formula & space group & system & experimental value & method & result \\
\hline
DyBi2O4Cl & P4/mmm & - & volume = 16.52 Å³/atom (diffraction) & MACE-MPA-0 (machine-learned potential) & atomic volume 17.3 Å³ per atom \\
AlTaO4 & Cmmm & - & - & GW (G₀W₀@PBE) & calculated band gap 3.54 eV \\
CrAlB$_3$ & Cm & -1% isotropic strain within the (001) plane & - & PBEsol & atomic volume 8.8 Å³ per atom \\
beta-cristobalite SiO$_2$ & I$\bar{4}$2d & +0.5% isotropic strain within the (001) plane & - & PBE & E(ε) − E(0) -0.025 meV atom⁻¹; average in-plane normal stress (+ tensile, − compressive) 0.225 GPa \\